{"formula": "In2GaSb3", "sg": "C2/m", "xc": "GGA-PBEsol", "lattice constant a [Å]": 6.201, "lattice constant b [Å]": 5.906, "lattice constant c [Å]": 16.85, "density [g/cm³]": 7.154, "mean distance to the nearest neighbour [Å]": 2.925, "β of the conventional cell [°]": 90.83}
{"formula": "WTi3Mo2C6", "sg": "C2/m", "xc": "r²SCAN", "lattice constant a [Å]": 10.23, "lattice constant b [Å]": 3.055, "lattice constant c [Å]": 8.666}
{"formula": "Ca2IrCuN", "sg": "P4/mmm", "case": "Ru atom occupying an Ir lattice site (Ru_Ir), site fraction 1/6", "xc": "r²SCAN", "lattice constant a [Å]": 4.980, "lattice constant c [Å]": 3.752, "mean distance from the doped site to its 2 nearest neighbours [Å]": 1.865, "change in volume per atom [%]": 0.019}
{"formula": "SrAg6F8", "sg": "R-3", "case": "H atom occupying a F lattice site (H_F) (7-fold site), site fraction 1/16", "xc": "GGA-PBEsol", "lattice constant a [Å]": 8.993, "lattice constant c [Å]": 9.522, "mean distance from the doped site to its 7 nearest neighbours [Å]": 2.449, "change in volume per atom [%]": -2.914}
{"formula": "PdNi2AuIn6", "sg": "Pm", "xc": "r²SCAN", "lattice constant a [Å]": 5.482, "lattice constant b [Å]": 4.513, "lattice constant c [Å]": 7.850, "density [g/cm³]": 9.488, "mean distance to the nearest neighbour [Å]": 2.708, "β of the conventional cell [°]": 90.68}
{"formula": "Sr2Cu2CoO2Se2", "sg": "I4/mmm", "xc": "GGA-PBEsol", "lattice constant a [Å]": 3.878, "lattice constant c [Å]": 19.15, "experimental value": "a = 4.049, c = 18.357 Å (powder X-ray diffraction)"}
{"formula": "Sr4IrO6", "sg": "R-3c", "xc": "r²SCAN", "lattice constant a [Å]": 9.774, "lattice constant c [Å]": 11.88, "density [g/cm³]": 6.473, "mean distance to the nearest neighbour [Å]": 2.246, "mean distance from Ir to its 6 nearest neighbours [Å]": 2.066, "experimental value": "a = 9.74, c = 11.9 Å (K4CdCl6 type, X-ray diffraction)"}
{"formula": "Fe2Pd8Al", "sg": "C2/m", "xc": "r²SCAN", "lattice constant a [Å]": 13.70, "lattice constant b [Å]": 3.977, "lattice constant c [Å]": 6.049, "density [g/cm³]": 10.36, "mean distance to the nearest neighbour [Å]": 2.614, "β of the conventional cell [°]": 105.6}
{"formula": "SnTaO3", "sg": "C2", "xc": "r²SCAN", "lattice constant a [Å]": 5.320, "lattice constant b [Å]": 9.186, "lattice constant c [Å]": 7.054, "density [g/cm³]": 6.886, "mean distance to the nearest neighbour [Å]": 2.033, "β of the conventional cell [°]": 103.4}
{"formula": "Ta5Cu4Ge4", "sg": "P-1", "xc": "r²SCAN", "lattice constant a [Å]": 3.666, "lattice constant b [Å]": 7.476, "lattice constant c [Å]": 7.476}
{"formula": "VW5N6", "sg": "P-6m2", "xc": "r²SCAN", "lattice constant a [Å]": 2.838, "lattice constant c [Å]": 17.07}
{"formula": "D1a WNi4", "xc": "r²SCAN", "lattice constant a [Å]": 5.683, "lattice constant c [Å]": 3.515, "density [g/cm³]": 12.24, "mean distance to the nearest neighbour [Å]": 2.509, "shortest distance between two atoms [Å]": 2.507, "experimental value": "a = 5.73 Å (tI10)"}
{"formula": "CaRuCoSi2", "sg": "I-4m2", "xc": "r²SCAN", "lattice constant a [Å]": 4.028, "lattice constant c [Å]": 9.801}
{"formula": "Zn2TiO4", "sg": "P4322", "case": "Sn substituting for Zn (6-fold site), 1 in 8", "xc": "r²SCAN", "lattice constant a [Å]": 6.058, "lattice constant c [Å]": 8.435, "mean distance from the doped site to its 6 nearest neighbours [Å]": 2.068, "change in volume per atom [%]": 2.617}
{"formula": "Hf2Zr2NbS10", "sg": "P-3m1", "xc": "r²SCAN+D3(BJ)", "lattice constant a [Å]": 3.598, "lattice constant c [Å]": 29.27}
{"formula": "Mg2PdAu6", "sg": "C2/m", "case": "Pb substituting for Mg, 1 in 8", "xc": "r²SCAN", "lattice constant a [Å]": 12.52, "lattice constant b [Å]": 3.992, "lattice constant c [Å]": 6.592, "mean distance from the doped site to its 12 nearest neighbours [Å]": 2.983, "change in volume per atom [%]": 1.787}
{"formula": "WMoAl2N4", "sg": "P3m1", "xc": "r²SCAN", "lattice constant a [Å]": 3.025, "lattice constant c [Å]": 11.23}
{"formula": "TaIrSi", "sg": "Pnma", "case": "Pb atom occupying an Ir lattice site (Pb_Ir), site fraction 1/8", "xc": "r²SCAN", "lattice constant a [Å]": 6.431, "lattice constant b [Å]": 3.813, "lattice constant c [Å]": 7.388, "mean distance from the doped site to its 4 nearest neighbours [Å]": 2.633, "change in volume per atom [%]": 2.915}
{"formula": "V3RuCN", "sg": "C2", "xc": "r²SCAN", "lattice constant a [Å]": 5.751, "lattice constant b [Å]": 7.751, "lattice constant c [Å]": 4.102, "density [g/cm³]": 7.256, "mean distance to the nearest neighbour [Å]": 1.999, "mean distance from V to its 3 nearest neighbours [Å]": 2.014}
{"formula": "V5RuSi2", "sg": "P-4m2", "xc": "r²SCAN", "lattice constant a [Å]": 4.644, "lattice constant c [Å]": 4.706}
{"formula": "Mg3BN3", "sg": "P6_3/mmc", "case": "As atom occupying a N lattice site (As_N) (5-fold site), site fraction 1/24", "xc": "r²SCAN", "lattice constant a [Å]": 3.581, "lattice constant c [Å]": 16.22, "mean distance from the doped site to its 5 nearest neighbours [Å]": 2.374, "change in volume per atom [%]": 3.989}
{"formula": "TaMn4Al3", "sg": "P4/mmm", "case": "Ti atom occupying a Ta lattice site (Ti_Ta), site fraction 1/4", "xc": "r²SCAN", "remark": "doubtful", "lattice constant a [Å]": 3.055, "lattice constant c [Å]": 11.54, "mean distance from the doped site to its 14 nearest neighbours [Å]": 2.767, "change in volume per atom [%]": -0.187}
{"formula": "Zr2Ti2C3N", "sg": "R-3m", "xc": "r²SCAN", "lattice constant a [Å]": 3.190, "lattice constant c [Å]": 31.24, "density [g/cm³]": 5.939, "mean distance to the nearest neighbour [Å]": 2.226, "shortest distance between two atoms [Å]": 2.176}
{"formula": "Cs3Te2Se2", "sg": "P-1", "xc": "GGA-PBEsol", "lattice constant a [Å]": 5.088, "lattice constant b [Å]": 6.416, "lattice constant c [Å]": 9.906, "density [g/cm³]": 4.311, "mean distance to the nearest neighbour [Å]": 2.999, "shortest distance between two atoms [Å]": 2.517}